DFT results

zinc blende aluminium nitride, [001], [110] shear strain component = +3.6% by DFT-LDA (remark: without LO-TO splitting) => highest optical phonon frequency at Γ 677 1/cm; vs expt.: AlN (F-43m): highest zone-centre phonon = 646 cm⁻¹ (film, infrared spectroscopic ellipsometry)
VIr (Pmma), on the lattice of CrIr by hybrid DFT (HSE06) (remark: without LO-TO splitting) => highest optical phonon frequency at Γ 304 1/cm
HRhS2 (Pmn21), +2% isotropic strain within the (010) plane by HSE06+D3 (remark: without LO-TO splitting) => highest optical phonon frequency at Γ 2676 1/cm
Ge2Si3Sn (I-4m2) by GFN1-xTB (tight binding) (remark: without LO-TO splitting) => highest optical phonon frequency at Γ 418 1/cm
ordered WSe0.25Te1.75 (Cm), +1.6% uniaxial strain parallel to [001] by r2SCAN+rVV10 (remark: without LO-TO splitting) => highest optical phonon frequency at Γ 262 1/cm
Ba3LaO9Y3 (R3) by DFT (PBEsol) (remark: without LO-TO splitting) => highest optical phonon frequency at Γ 634 1/cm
B2Cl3I3 (P-6), at 0.5 GPa by optPBE-vdW (remark: without LO-TO splitting) => highest optical phonon frequency at Γ 885 1/cm
Na3O6ScY2 (C2/m) by MACE-MPA-0 (machine-learned potential) (remark: without LO-TO splitting) => highest optical phonon frequency at Γ 484 1/cm